{"compound": "YScN2", "space_group": "Pmmm", "system": "neutral N vacancy (next to 2 Sc and 4 Y), 24-atom cell", "method": "HSE", "calculated widest gap near the Fermi level [eV]": 0.711, "calculated gap between filled and empty levels [eV]": 0.000}
{"compound": "Ba₃SiI₂", "space_group": "Fddd, #70", "method": "HSE", "calculated widest gap near the Fermi level [eV]": 0.657, "calculated gap between filled and empty levels [eV]": 0.657}
{"compound": "AgAlTe2", "space_group": "I-42d", "expt.": "band gap = 2.35 eV (chalcopyrite)", "method": "TASK", "calculated widest gap near the Fermi level [eV]": 2.562, "calculated gap between filled and empty levels [eV]": 2.562}
{"compound": "eulytine (Bi₄Si₃O₁₂)", "system": "Hf_Bi defect, 1 in 8", "expt.": "undoped Bi4Si3O12 (I-43d): optical gap = 4.35 eV (single crystal, transmission cut-off wavelength)", "method": "DD-PBE0", "calculated widest gap near the Fermi level [eV]": 3.803, "calculated gap between filled and empty levels [eV]": 0.000, "net spin moment of the cell [μB]": 1, "largest spin moment on one atom [μB]": 0.060}
{"compound": "TiSi₇C₈", "space_group": "P3m1, #156", "system": "N_C defect (site 4 of 8), 12.5% N", "method": "HSE", "calculated widest gap near the Fermi level [eV]": 0.572, "calculated gap between filled and empty levels [eV]": 0.000}
{"compound": "RbScHgF6", "space_group": "P312", "system": "O substituting for F, 16.7% O", "method": "PBE0", "calculated widest gap near the Fermi level [eV]": 4.097, "calculated gap between filled and empty levels [eV]": 4.097, "net spin moment of the cell [μB]": 1, "largest spin moment on one atom [μB]": 0.779}
{"compound": "ThCoSb", "space_group": "F4̄3m, #216", "system": "Rh_Co defect, 1 in 8", "method": "DD-RSH-CAM", "calculated widest gap near the Fermi level [eV]": 0.774, "calculated gap between filled and empty levels [eV]": 0.774}
{"compound": "ordered In₀.₂Ga₀.₄Al₀.₄P", "space_group": "I4̄m2, #119", "system": "V_P× defect (next to 2 Al and 2 Ga), 30-atom cell", "method": "HSE", "calculated widest gap near the Fermi level [eV]": 1.034, "calculated gap between filled and empty levels [eV]": 0.000}
{"compound": "tetragonal BaTiO₃", "system": "V_O× defect (next to 2 Ti), 30-atom cell", "expt.": "undoped BaTiO3 (tetragonal, P4mm): band gap = 3.2 eV (approximate)", "method": "r²SCAN+rVV10", "remark": "doubtful: the moment doesn't fit the electron count, so bands are partly filled on this k-mesh", "calculated widest gap near the Fermi level [eV]": 1.914, "calculated gap between filled and empty levels [eV]": 0.000}
{"compound": "rhombohedral Ba₂BiTaO₆", "system": "Sr_Ta defect, 1 in 4", "expt.": "Ba2BiTaO6 (R-3): band gap = 3.2 eV (film, 40 nm, optical absorption)", "method": "r²SCANh", "calculated widest gap near the Fermi level [eV]": 1.415, "calculated gap between filled and empty levels [eV]": 0.544, "net spin moment of the cell [μB]": 3, "largest spin moment on one atom [μB]": 0.310}
{"compound": "Mg2CdZn2O5", "space_group": "I-4m2", "system": "Au substituting for Mg, 1 in 10", "method": "GGA-PBEsol", "calculated widest gap near the Fermi level [eV]": 0.665, "calculated gap between filled and empty levels [eV]": 0.046}
{"compound": "Sr₃Ta₂O₈", "space_group": "R3̄m, #166", "system": "V_O× defect (2-fold site), 52-atom cell", "method": "HSE", "remark": "doubtful", "calculated widest gap near the Fermi level [eV]": 2.963}
{"compound": "Ba₂SrTi₃O₉", "space_group": "Cmm2, #35", "method": "PBEsol+U", "calculated widest gap near the Fermi level [eV]": 2.209, "calculated gap between filled and empty levels [eV]": 2.209}
{"compound": "MgMoN2", "space_group": "P63/mmc", "system": "Sb substituting for Mg, 1 in 8", "method": "GGA-PBEsol", "calculated widest gap near the Fermi level [eV]": 0.463, "calculated gap between filled and empty levels [eV]": 0.000}
{"compound": "NiSnF₆", "space_group": "R3̄, #148", "method": "DD-r²SCANH", "calculated widest gap near the Fermi level [eV]": 8.168, "calculated gap between filled and empty levels [eV]": 8.168, "largest spin moment on one atom [μB]": 1.852}
{"compound": "TlGeF₂Br", "space_group": "P1̄, #2", "system": "V_Br× defect, 30-atom cell", "method": "r²SCAN+rVV10", "calculated widest gap near the Fermi level [eV]": 2.087, "calculated gap between filled and empty levels [eV]": 0.806}